Simulation summary

[r2SCAN+rVV10] LaRhS3 (space group Pnma, #62): density = 5.80 g/cm³, energy above competing phases = 2 meV/atom, cohesive energy = 5.45 eV/atom
[r2SCAN+rVV10] LiDy4S5 (space group I4/m, #87) (remark: 96% if the elements aren't told apart): share of the equilibrium shape on its main form of face = 63 %
[DFT-r2SCAN] Ca4Ta6O19 (space group I23, #197): bulk modulus = 103 GPa
[DFT-r2SCAN] SrNb8O14 (space group Pbam), interstitial Cu (remark: may include the filling of a band): binding energy of one added Cu atom = -2.32 eV
[DFT-r2SCAN] SrGe3 (space group I4/mmm, #139): density = 5.57 g/cm³, energy above competing phases = 144 meV/atom, cohesive energy = 3.64 eV/atom, states at Fermi level = 0.38 per eV per atom
[DFT-r2SCAN] HfTaSe4 (space group C2/m, #12): magnetic moment = 0.00 μB/atom
[DFT-r2SCAN] Fe5GaAl2 (space group I4/mmm, #139): largest atomic moment = 2.67 μB, magnetisation = 0.00 T, size of the spin polarisation at Fermi level = 0.00 %, lead of parallel spins over the best other order = -29 meV per magnetic atom
[DFT-r2SCAN] (101)-oriented LuPd2Ge surface (space group Pnma, #62) (remark: on (101), next to Lu and Pd): energy of H2S's fragments side by side in r2SCAN = -2.17 eV
[DFT-r2SCAN] Ag3AuCd (space group P21/m): bulk modulus = 106 GPa
[r2SCANh] Ba8PbZn15O24 (space group Fmm2, #42): volume = 13.6 Å³/atom
[DFT-HSE06] TlAsSe3 (space group P2_1, #4): calculated band gap = 1.53 eV
[DFT-r2SCAN] MgGeSb2 (space group I-42d, #122): magnetic moment = 0.00 μB/atom
[PBEsol ΔSCF, scaled to measurement] KSr2Si4O10F (space group P-1): estimated energy of Ce³⁺'s lowest 4f-5d absorption = 3.66 eV
[r2SCAN+rVV10] SrRhBi2 (space group Immm, #71): density = 9.30 g/cm³, energy above competing phases = 34 meV/atom, cohesive energy = 3.77 eV/atom, states at Fermi level = 0.49 per eV per atom
[DFT-r2SCAN] Fe5Co3 (space group Im-3m, #229): formation energy = -0.18 eV/atom
[r2SCAN+U] Li2TiVO5 (space group P4/nmm): shear modulus = 48 GPa, Young's modulus = 123 GPa
[DFT-r2SCAN] Zr2TiO6 (space group P2_1/c, #14): formation energy = -3.56 eV/atom
[DFT-r2SCAN] Y3Se2 (space group R-3m, #166): formation energy = -1.62 eV/atom
[r2SCAN, against HSE06's band edges] Sr3MoO6 (space group R-3), Mn on Mo's site: defect's donor level, below the conduction-band bottom = 3.03 eV, defect's acceptor level, above the valence-band top = 1.36 eV, defect's deepest level, from the nearer band edge = 1.84 eV
[rev-vdW-DF2] Sn(SCN)F (space group Pnma): formation energy = -0.63 eV/atom
[DFT-r2SCAN] chalcopyrite LiInSe2 (space group I-42d): electronic permittivity by r2SCAN = 5.37
[DFT-PBEsol] Ag2CuSbTe4 (space group I-42m, #121), compare: mixture: volume in PBEsol = 30.26 Å³ per atom, formation energy in PBEsol = 0.026 eV per atom
[DFT-r2SCAN] BaGd2Si3O10 (space group P2_1/m, #11): shear modulus = 34 GPa, Young's modulus = 91 GPa
[DFT-r2SCAN] (11-20)-oriented Mn2Ru3Ga4 surface (space group P-3m1, #164): work function = 4.65 eV
[RPBE] (100)-oriented Ca3TlN surface (space group Pm-3m, #221): adsorption energy of N by RPBE = 0.30 eV
[r2SCAN+rVV10] SrPd3P16F48 (space group F-43m, #216) (remark: the magnetic order is undecided): largest atomic moment = 0.24 μB, magnetisation = 0.02 T
[DFT-r2SCAN] palmierite-type strontium orthovanadate: density = 4.48 g/cm³, energy above competing phases = -90 meV/atom, cohesive energy = 6.01 eV/atom
[DFT-r2SCAN] ordered Hf0.5Ti0.5O2 (space group P-42_1m, #113): density = 7.01 g/cm³, energy above competing phases = 49 meV/atom, cohesive energy = 7.25 eV/atom [experiment: Hf0.5Ti0.5O2 (Pbcn): density 7.21 g/cm³]
[DFT-r2SCAN] Sc5Si4 (space group P4_12_12, #92): magnetic moment = 0.00 μB/atom
[DFT-PBEsol] alpha-PdBi2 (space group C2/m): formation energy = -0.27 eV/atom
[DFT-r2SCAN] (010)-oriented Sr2ThO4 surface (space group Pbam, #55): surface energy = 0.88 J/m2
[r2SCAN (on a learned potential's structures, which DFT didn't relax again where its forces were small, with any size correction from that potential's own relaxations)] TaMo2O6 (space group P4_2/mnm, #136): migration barrier for interstitial H along the easiest path = 1.06 eV